| compound | symmetry | theory | remark | calculated band gap [eV] | experiment |
|---|---|---|---|---|---|
| SrRu2O6 | P-31m, No. 162 | DFT-HSE06 | - | 2.4 | band gap = 0.4 eV (single crystal, 10 K, Ru L3 RIXS) |
| Cs2LuYSi2S8 | P21 | DFT-r2SCAN | - | 3.3 | - |
| Al35NbN36 | P3m1, No. 156 | DFT-HSE06 | - | 2.3 | - |
| Li8Mg3Zn3S10 | Pmm2, No. 25 | DFT-HSE06 | - | 4.0 | - |
| Li2TbYTe4 | Cm | DFT-HSE06 | 4f levels left out | 1.3 | - |
| La3NdSi4O5N6 | P2_13, No. 198 | DFT-HSE06 | 4f levels left out | 4.8 | - |
| Ca24Mg7PtO32 | C2/m | PBE0 | - | 3.9 | - |
| GeO2 | Pm | DFT-r2SCAN | - | 2.1 | GeO2 (amorphous): optical gap = 5.63 eV |
| Ba2PI | R-3m, No. 166 | DFT-HSE06 | - | 2.0 | - |
| SrGe4O9 | P321, No. 150 | DFT-HSE06 | - | 5.2 | - |
| AgWS2I | P2/c, No. 13 | G0W0 with spin-orbit coupling | - | 1.7 | - |
| Al2GeO5 | P-1, No. 2 | DFT-HSE06 | - | 6.0 | - |
| La2PtAuBi2 | P-3m1, No. 164 | r²SCAN+D4 | - | 0.0 | - |
| Sn3Sb2Te3 | Pmn21 | DFT-HSE06 | without spin-orbit coupling | 0.1 | - |
| WCoNi2 | I4/mmm | DFT-r2SCAN | - | 0.0 | - |
| Cu9O10 | C2/m, No. 12 | r²SCAN+U+rVV10 | - | 0.0 | - |
| Co2NiSn3 | P6/mmm, No. 191 | DFT-r2SCAN | - | 0.0 | - |
| CuZr2N3 | P6_3/mmc, No. 194 | DFT-r2SCAN | - | 1.7 | - |
| Zn4Ga3Al5O16 | R32, No. 155 | DD-RSH-CAM with spin-orbit coupling | - | 7.1 | - |
| MoS3 | P2_1/m, No. 11 | DFT-HSE06 | - | 0.0 | - |
| MgSc2Si2O8 | P2_1/c, No. 14 | DFT-HSE06 | - | 6.6 | - |
| Ti(SO4)(SeO3) | P-3, No. 147 | DFT-HSE06 | - | 4.0 | - |
| Ti13Pt19N6 | Pm-3m, No. 221 | DFT-PBEsol | - | 0.0 | - |
| Ag7In24GeBAs16Se15 | Cm, No. 8 | HSEsol | - | 0.0 | - |